Computed values

Compound; Space group; Case; Theory; Remark; Electron affinity [eV]; expt.
CdSiN₂; I4̄2d, No. 122; (110) slab, 6.7 Å thick layer; r2SCAN; -; 3.95; -
SiGe; C2/m, No. 12; (001) slab, 6.7 Å slab, dangling bonds saturated with H; LDA; doubtful: the cell's symmetry or starting geometry may have kept it from a lower structure; 3.62; -
powellite (calcium molybdenum oxide); -; (001) slab, 11.3 Å thick layer; PBEsol; -; 4.08; -
MgCdSSe; Cm; (010) surface, 8.3 Å film; HSE06; -; 3.52; -
strontium zincate (SrZnO₂); P3₁21, No. 152; (101̄0) slab, 11.4 Å thick layer; PBEsol; -; 2.39; -
HgPb2Br4; C2/m; (001) surface, 7.2 Å film; SOGGA; -; 4.56; -
AgYCaS₃; P2₁/m, No. 11; (010) slab, 7.8 Å thick layer; r2SCAN; -; 3.18; -
orthorhombic germanium(II) sulfide; -; free-standing 2D crystal, layer count 2; r²SCAN+rVV10; -; 3.47; GeS (Pnma): electron affinity 4.11 eV (photoemission ionisation energy minus band gap)
TiLu₂O₅; Cmcm, No. 63; (001) slab, 5.1 Å thick layer; SCAN+rVV10; -; 1.63; -
In₃YLa₂Te₆; C2/m, No. 12; (010) slab, 13.3 Å thick layer; r2SCAN; -; 2.99; -
Zn₂Hg₂CdSe₅; Imm2, No. 44; (010) slab, 8.3 Å thick layer; SCAN+rVV10; -; 4.55; -
LaO₂; Amm2, No. 38; (010) slab, 5.6 Å thick layer; LDA; -; 3.00; -
AgP₂VS₆; -; Sb on the P site in a sheet, site fraction 1/4; N12-SX; "not the ground state; doubtful"; 4.78; -
rutile TiO2; P42/mnm; (110) surface, 6.5 Å film; SCAN; -; 5.12; TiO2 (rutile, P42/mnm): electron affinity 3.9 eV (approximate)
YBO₂Se; Cmc2₁, No. 36; (100) slab, 11.2 Å thick layer; LDA; -; 2.81; -
AlMg₂NaS₄; I4̄2m, No. 121; (100) slab, 12.0 Å thick layer; r²SCAN+rVV10; -; 3.61; -
gallium(III) arsenide (GaAs); P4₂/mnm, No. 136; (100) slab, 10.4 Å thick layer; HSE06; -; 3.82; GaAs (F-43m): electron affinity 4 eV (single crystal, (100) face, photoemission yield spectroscopy)
CaAl2Si2-type Mg₂BaAs₂; -; (112̄0) slab, 11.2 Å thick layer; HSE12s+SOC; -; 2.69; -
Ag₂K₂GeS₄; Fddd, No. 70; (001) slab, 5.2 Å thick layer; HSE12s; -; 2.19; -
BaN₃Cl; P2₁/m, No. 11; (010) slab, 4.4 Å thick layer; PBEsol; -; 2.10; -
Pb₂BaF₅I; P4/nmm, No. 129; (100) slab, 9.0 Å thick layer; PBEsol; -; 3.50; -
AuLa₂P₂O; C2/m, No. 12; (110) slab, 4.0 Å thick layer; HSEsol+SOC; -; 2.57; -
cadmium(II) iodide (CdI₂); -; free-standing 2D crystal; PBEsol; -; 3.83; -
tin(II) selenide (SnSe); P2₁/m, No. 11; free-standing 2D crystal, 1-layer-thick film; r²SCAN+rVV10; doubtful: the cells may differ in a second way, such as a distortion that only some of them made, so their differences needn't come from the stated change; 3.27; SnSe (orthorhombic (GeS-type, Pnma)): electron affinity 4.03 eV ((100) face, photoemission plus optical absorption)